DFT results

NiN4H6O4 [#12], at 4 GPa; DFT-HSE06; strong optical absorption onset E_onset at 10 μm⁻¹: 3.912 eV; optical reflectivity at a wavelength of 589 nm: 10.66 %; refractive index at a wavelength of 589 nm: 1.970; k at 589 nm: 0.000; refractive index at a wavelength of 193 nm: 1.616; k at 193 nm: 0.765
TiCo6Ge6 [#191], -2.25% uniaxial strain along [0001], other dimensions held; DFT-r2SCAN; D(E) averaged from about 0.4 eV below to about 0.4 eV above E_F: 0.580 states/eV per atom; strain energy per atom: 9.080 meV/atom; stress along the uniaxial loading direction (positive for tension): -10.54 GPa
VOCl3 [#39]; rev-vdW-DF2; V/N: 27.0 Å³ per atom
ZrGeO4 [#166]; DFT (LDA); formation enthalpy: -2.70 eV atom⁻¹
GdOH [#166], +3% biaxial strain in the (0001) plane, other dimensions held; DFT-PBEsol; net magnetic moment μ: 2.33 μ_B/atom
Fe5PtNi2 [#139]; DFT-HSE06; V/N: 12.6 Å³ per atom
Sn2SiSe3S [Cm], Cm order with 56% unlike pairs; MACE-MPA-0 (machine-learned potential); V/N: 31.7 Å³ per atom
Mg3Sn3Se4Te2 [#12]; SevenNet-0 (machine-learned potential) (remark: without LO-TO splitting); top zone-centre optical mode: 196 cm^-1
Ag2GeS2Te [#44]; DFT-r2SCAN; theoretical minimum direct band gap: 0.383 eV
Ti2W2C3 [#160]; MACE-MPA-0 (machine-learned potential); elastic stiffness coefficient c44: 43.61 GPa; ν_VRH: 0.351; polycrystalline longitudinal elastic wave velocity v_l: 5.883 km/s; polycrystalline shear wave velocity: 2.820 km/s; Debye characteristic temperature from elastic data: 422.1 K
CO2 [#136], at 1 GPa; HSE06+D3 (remark: without LO-TO splitting); top zone-centre optical mode: 2434 cm^-1 [experiment: CO2 (alpha-CO2 (cubic), Pa-3): highest zone-centre phonon 2344 cm⁻¹ (film, 65 K, infrared transmission spectroscopy)]
ordered WSe0.5Te1.5 [#6], +0.75% biaxial strain in the (001) plane; r²SCAN+D3(BJ); distance from W to its farthest first-shell neighbor: 2.856 Å; out-of-plane strain ε_⊥ for the (001) orientation: -0.804 %
PtNi3O6 [#146]; M06-SX (remark: not the ground state); theoretical band gap: 1.80 eV
Y2AuCu [Pmc21]; DFT-HSE06; V/N: 23.1 Å³ per atom
CuInTe2 [Pmn21]; DFT (LDA) (remark: doubtful: it includes the strain energy of another functional's geometry); formation enthalpy: -0.19 eV atom⁻¹ [experiment: CuInTe2 (I-42d): formation enthalpy -107.1 kJ/mol, or -0.2775 eV/atom]
C6N6O3 [#4], +0.75% biaxial strain in the (001) plane; r²SCAN+D3(BJ); strain energy per atom: 0.102 meV/atom; avg. in-plane stress (+ = tension): 0.110 GPa